{"formula": "cubic Fe7Pt", "sg": "Im-3m, cubic", "case": "using the Fe7Ni cell parameters", "xc": "WC", "electronic density of states near the Fermi level (within about 0.2 eV) [states/eV per atom]": 0.850, "DOS spin polarization near EF [%]": 5.13, "maximum site-projected spin moment [μ_B]": 2.554}
{"formula": "orthorhombic Na2GeCl4", "sg": "Cmmm, orthorhombic", "xc": "LDA", "polycrystalline transverse sound velocity [km s⁻¹]": 2.121, "ΘD (elastic) [K]": 246.7}
{"formula": "CaWO4", "sg": "I41/a", "case": "-3% uniaxial strain along [001]", "xc": "r2SCAN", "remark": "without LO-TO splitting", "highest optical phonon frequency at Γ [1/cm]": 927, "experiment": "unstrained CaWO4 (I41/a): highest zone-centre phonon = 910 cm⁻¹ (spontaneous Raman)"}
{"formula": "orthorhombic NiGe", "sg": "Pmmn, orthorhombic", "xc": "r2SCAN", "remark": "without LO-TO splitting", "highest optical phonon frequency at Γ [1/cm]": 247}
{"formula": "trigonal FeIr3Al2", "sg": "P-3m1, trigonal", "xc": "r2SCAN+rVV10", "net magnetization [μB per atom]": 0.7}
{"formula": "BaAuInGe2", "sg": "I-4m2", "case": "on the lattice of BaAuAgGe2", "xc": "LAK", "electronic density of states near the Fermi level (within about 0.2 eV) [states/eV per atom]": 0.235}
{"formula": "CsLi2P", "sg": "Pmmn", "xc": "HSE06", "calculated band gap [eV]": 1.8}
{"formula": "tetragonal AlP", "sg": "I4/m, tetragonal", "case": "at 1 GPa", "xc": "LDA", "electronic density of states near the Fermi level (within about 0.2 eV) [states/eV per atom]": 0.339}
{"formula": "K2ScSbTe3S", "sg": "Pm", "case": "-1.2% uniaxial strain along [001]", "xc": "HSEsol", "calculated band gap [eV]": 1.9}
{"formula": "rhombohedral HgCd3S3Se", "sg": "R3m, rhombohedral", "xc": "LDA", "remark": "doubtful: the gap is so narrow that the bands may be crossed or inverted", "calculated direct gap Eg,dir [eV]": 0.145}
{"formula": "cubic AlN", "sg": "Fm-3m, cubic", "xc": "r2SCAN+D3(BJ)-ATM", "average ε∞": 4.730, "n∞ (orientational average)": 2.175, "extraordinary minus ordinary refractive index": 0.000, "experiment": "AlN (P63mc): electronic permittivity = 4.6, refractive index = 2.15 (infrared)"}
{"formula": "orthorhombic BAl2PAs2", "sg": "Immm, orthorhombic", "xc": "PET-OMat-S (machine-learned potential)", "formation energy from the elements [eV per atom]": 0.2}